According to r²SCAN, Co<sub>2</sub>Au<sub>3</sub>Al<sub>3</sub> (P4/mmm, #123) has a compression modulus of 160 GPa.

According to r²SCAN, Nd<sub>2</sub>Ir<sub>2</sub>O<sub>7</sub> (Imm2, #44) (spin-restricted) has a formation energy from the elements of -2.2 eV per atom.

At the r²SCAN level, β-Mg<sub>3</sub>As<sub>2</sub> shows a cell volume per atom of 21 Å³/atom. As measured, Mg3As2 (Pn-3m) has a volume of 22.70 Å³/atom (diffraction).

At the HSE level, CdIn<sub>6</sub>SnTe<sub>8</sub>Se<sub>4</sub> (P1, #1) shows a calculated band gap E<sub>g</sub> of 1.1 eV.

According to r²SCAN, Nb<sub>8</sub>O<sub>9</sub>N<sub>7</sub> (Pmm2, #25) has a signed distance to the hull of all other phases (positive above) of 82 meV/atom, a cohesive energy per atom of 6.62 eV per atom and a DOS(E<sub>F</sub>) of 0.10 per eV per atom.

At the r²SCAN level, a Ba<sub>2</sub>Si<sub>5</sub>N<sub>8</sub>(100) slab (Pmn2<sub>1</sub>, #31) shows an E<sub>vac</sub> − E<sub>VBM</sub> of 5.0 eV.

At the r²SCAN level, a Pt<sub>6</sub>CuGa(110) slab (Fm-3m, #225) shows a surface energy γ of 1.8 J m-2.

At the r²SCAN level, the (112) surface of Zr2TiMoSi2 (P-4m2) shows a surface energy γ of 2.4 J m-2.

According to PET-MAD corrected by r2SCAN+U, by classical dynamics, Sr<sub>2</sub>La<sub>6</sub>Mg<sub>4</sub>Ge<sub>4</sub>O<sub>23</sub> (P1, #1) (element: O, temperature: 1200, vacancies: 2) has a log10 of the O tracer diffusion coefficient (or its upper bound) at 1200 K with 2% O vacancies, from MD with a DFT-corrected potential of -6.24 cm²/s, a logarithm of the oxygen ion conductivity (or its upper limit) at 1200 K with 2% vacancies on the oxygen sublattice of -0.76 log₁₀ of S/cm and an activation energy of oxygen self-diffusion with 2% vacancies on the oxygen sublattice from molecular dynamics with a DFT-corrected interatomic potential of 0.62 eV.

According to r²SCAN, a FeB(112) slab (I4<sub>1</sub>/amd, #141) has a WF of 5.0 eV. Experimentally, FeB (Pnma) has a work function of 3.6 eV.

At the r2SCAN+rVV10 level, Ca3B2N4 (Pm-3m) shows a compression modulus of 92 GPa.

At the r²SCAN level, BaSrZrNbO<sub>6</sub> (P-3, #147) shows a calculated lowest direct bandgap of 1.32 eV.

At the r²SCAN level, BiScTiO<sub>6</sub> (I4, #79) shows a cell volume per atom of 15 Å³/atom.

According to r²SCAN, the (110) surface of Ca2HgAl (Fm-3m) (remark: on (110), N next to Ca, H to Al and Ca) has a r²SCAN barrier height E<sub>b</sub> for dissociative chemisorption of gaseous NH<sub>3</sub> of 0.16 eV, a dissociation barrier of adsorbed NH<sub>3</sub> (r2SCAN) of 0.95 eV, a transition-state energy E<sub>TS</sub> for dissociative adsorption of NH<sub>3</sub> (r²SCAN) of 0.16 eV and an E<sub>ads</sub>(dissociated NH<sub>3</sub>, adjacent fragments, r2SCAN) of -1.26 eV.

At the r²SCAN level, FeCoSn (P2<sub>1</sub>/m, #11) shows a magnetic moment per atom of 1.5 Bohr magnetons per atom. When FeCoSn (P63/mmc) is measured, the saturation moment per atom is 0.8567 μB (polycrystal, 5 K, SQUID magnetometry).

According to HSE, RhBiSb (P2<sub>1</sub>/c, #14) has a calculated band gap E<sub>g</sub> of 0.0 eV.

According to HSE, Ba<sub>6</sub>OSe<sub>2</sub>F<sub>6</sub> (P-31m, #162) has a calculated band gap E<sub>g</sub> of 4.3 eV.

At the r²SCAN level, a Hf<sub>5</sub>Tl<sub>2</sub>B<sub>8</sub>(0001) slab (P-6m2, #187) shows a surface energy γ of 0.4 J m-2.

According to r2SCAN+U+rVV10, a VO[BO<sub>2</sub>(OH)<sub>2</sub>](-111) slab (P-1, #2) has a surface energy γ of 0.4 J m-2.

At the r²SCAN level, Li<sub>3</sub>In<sub>3</sub>Ga<sub>2</sub>Nb<sub>4</sub>O<sub>8</sub> (P3, #143) shows a density of 6.34 g cm⁻³, a signed distance to the hull of all other phases (positive above) of 26 meV/atom, a cohesive energy per atom of 5.27 eV per atom and a DOS(E<sub>F</sub>) of 0.10 per eV per atom.

At the r²SCAN level, the (112) surface of Zr3Pt2CuIn2Sb (Cm) (remark: may be polar) shows a surface energy γ of 1.8 J m-2.

According to r2SCAN+rVV10, Mg<sub>2</sub>Zn<sub>3</sub>As<sub>2</sub>Te<sub>2</sub> (P-42<sub>1</sub>m, #113) has a formation energy from the elements of -0.5 eV per atom.

According to HSE, As<sub>2</sub>S<sub>3</sub> (I2<sub>1</sub>3, #199) has a calculated lowest direct bandgap of 3.23 eV. As measured, As2S3 (phase not stated) has a smallest direct gap of 2.8 eV (single crystal, absorption).

According to r²SCAN, Mn<sub>2</sub>GaO<sub>6</sub> (P4<sub>2</sub>/mnm, #136) has a cell volume per atom of 9 Å³/atom.

According to r²SCAN, Zr<sub>8</sub>Pb<sub>5</sub>C<sub>6</sub> (P2/m, #10) has a formation energy from the elements of -0.7 eV per atom.

At the r2SCAN+rVV10 level, Cd<sub>2</sub>In<sub>2</sub>Se<sub>5</sub> (Pm, #6) shows a magnetic moment per atom of 0.0 Bohr magnetons per atom.

At the r2SCAN+rVV10 level, Ti4Sb2Se3S8 (P3) shows a magnetic moment per atom of 0.0 Bohr magnetons per atom.

At the r²SCAN level, La<sub>5</sub>Ge<sub>4</sub> (Pnma, #62) shows a compression modulus of 56 GPa.

According to r2SCAN+rVV10, a KBeAs(001) slab (P4/nmm, #129) has a semilocal ionisation potential IP = E<sub>vac</sub> − E<sub>V</sub> of 1.55 eV and a semi-local DFT electron affinity (EA) of 0.20 eV.

According to HSE, Cs<sub>3</sub>O(PF<sub>6</sub>) (P4/mbm, #127) has a calculated lowest direct bandgap of 2.08 eV.

According to r²SCAN, Mg<sub>2</sub>Sc<sub>3</sub>Hf<sub>3</sub>N<sub>8</sub> (C2/m, #12) has a magnetic moment per atom of 0.0 Bohr magnetons per atom.

According to r²SCAN, S<sub>4</sub>O<sub>11</sub> (P2<sub>1</sub>, #4) has a compression modulus of 7 GPa.